{"formula": "(11-20)-oriented Cd2SSe surface", "sg": "R3m, rhombohedral", "case": "d_slab = 6.4 Å", "xc": "WC", "EA [eV]": 4.25}
{"formula": "(010)-oriented GaIn2As2Sb surface", "sg": "Imm2, orthorhombic", "case": "d_slab = 12.9 Å", "xc": "PBEsol", "E_vac − E_VBM [eV]": 4.57}
{"formula": "(001)-oriented Pb3SeTe2 surface", "sg": "Immm, orthorhombic", "case": "d_slab = 13.4 Å", "xc": "PBEsol", "E_vac − E_VBM [eV]": 4.59}
{"formula": "(110)-oriented sphalerite ZnTe surface", "case": "d_slab = 8.7 Å", "lab value": "ionisation energy 5.75 eV ((110) face)", "xc": "PBEsol", "E_vac − E_VBM [eV]": 5.28}
{"formula": "AlInO3", "sg": "R32, rhombohedral", "xc": "PBE", "C44 [GPa]": 75.56, "largest normal-mode wavenumber at the simulation cell's Brillouin-zone center [cm-1]": 651.0, "Poisson's ratio (Voigt–Reuss–Hill average)": 0.304, "longitudinal wave velocity of the polycrystalline aggregate [km/s]": 7.200, "aggregate shear-wave velocity VS [km/s]": 3.823, "elastic Debye temperature θD [K]": 573.4}
{"formula": "GaInPSb", "sg": "P3m1, trigonal", "case": "P-site As (next to 1 Ga and 3 In), 1 out of 8", "xc": "PBEsol", "lattice constant a [angstrom]": 4.230, "unit cell dimension c [angstrom]": 14.02, "average distance from the dopant site to its 4 nearest neighbors [angstrom]": 2.583, "relative change in volume per atom [%]": 0.746}
{"formula": "(11-20)-oriented ZrSiC2 surface", "sg": "R3m, rhombohedral", "case": "d_slab = 9.9 Å", "xc": "PBE", "E_vac − E_VBM [eV]": 3.26}
{"formula": "Au3Ag4In5", "sg": "Cm", "xc": "r²SCAN", "formation energy [eV/atom]": -0.09}
{"formula": "(11-20)-oriented CuBaP surface", "sg": "P63/mmc, hexagonal", "case": "d_slab = 4.2 Å", "xc": "PW91", "EA [eV]": 1.43}
{"formula": "Mo2TeS3", "case": "2D sheet", "xc": "PBEsol", "mean nearest-neighbor separation [angstrom]": 2.441, "vertical height h between the lowest and highest atoms [angstrom]": 3.890, "lattice constant a [angstrom]": 6.416, "b [angstrom]": 11.12, "Te–neighbour distance averaged over the 3 closest atoms [angstrom]": 2.700}
{"formula": "Pb3K2P", "sg": "R-3m, rhombohedral", "xc": "r²SCAN", "remark": "doubtful", "electronic DOS in a window of about ±0.4 eV centered on the Fermi energy [states/eV per atom]": 0.395}
{"formula": "(110)-oriented FeNi surface", "sg": "P4/nmm, tetragonal", "case": "d_slab = 3.5 Å", "xc": "PBE", "specific surface energy [J m⁻²]": 2.27}